ThTa2O7 in C2/m, (20-1) surface by r²SCAN → ionization energy 7.36 eV
C15 ScAl₂ in #227 by r²SCAN → energy of the cheapest swap of two unlike atoms 2.96 eV
Gd2GeO5 in P21/c by r²SCAN (remark: the magnetic order is undecided) → net moment 0.00 μB/atom
MgAg₇Zn₄ in #65, (112) facet by r²SCAN → surface energy 1.04 J/m2
half-Heusler MgCuBi in F-43m, (111) surface by r²SCAN → surface energy 0.89 J/m2
ScNbO4 in P21/c by HSE06 → volume 11.7 Å³/atom
InAl3P4 in P-43m by HSE06 → theoretical band gap 2.41 eV
Os₂Si₃ in #116 by r²SCAN+rVV10 → energy of formation -0.41 eV/atom; vs observed: Os2Si3 (Pbcn): formation enthalpy = -49.5 kcal/mol, or -0.429 eV/atom (298 K)
Y₁₆Mo₁₅O₄₈Se in #2 by r²SCAN+U → volume 12.4 Å³/atom
RhPdPb₄ in #97 by GGA-PBEsol → bulk modulus 88 GPa
Ti2NbGe2 in P4/mbm, compare: mixture by GGA-PBEsol → volume in PBEsol 15.79 Å³ per atom, formation energy in PBEsol -0.693 eV per atom
LiGe₂Te₃ in #62, (100) facet by r²SCAN+rVV10 → work function 4.88 eV
ordered Hf₀.₈Zr₀.₂C in #87, (310) facet by r²SCAN → adsorption energy of whole CH4 in r2SCAN -0.12 eV
beta-HgB₄O₇, (110) facet by r²SCAN → ionization energy 7.26 eV
Cu(BF₄)F in #15 by r²SCAN → net moment 0.00 μB/atom
Dy₂Ir₂Sn in #15 by r²SCAN → bulk modulus 123 GPa
Ca₃Zn₃Ga₂ in #63, (001) facet by r²SCAN → surface energy 0.76 J/m2
CdZn3Se4 in I-42m by HSE06 → theoretical band gap 2.10 eV; vs observed: CdZn3Se4 (alloy, F-43m): band gap = 2.46 eV (film, 15 K, photoluminescence)
Er₂MgSe₄ spinel, (100) facet by r²SCAN+rVV10 (remark: may be polar) → surface energy 0.87 J/m2
SrVO3 in P4/mbm by r²SCAN+U → density 5.39 g/cm³, energy above competing phases -4 meV/atom
ordered Ba₀.₅Ca₀.₅TiO₃ in #38, (011) facet by r²SCAN+rVV10 (remark: may be polar) → surface energy 1.62 J/m2
ZrTi₂O₆ in #162, v(O)×, O-rich by r²SCAN → defect formation energy 5.95 eV
ErRhGe in #62, (101) facet by r²SCAN → surface energy 1.29 J/m2
RaCd₂V₂O₈ in #142 by r²SCAN+U → net moment 0.00 μB/atom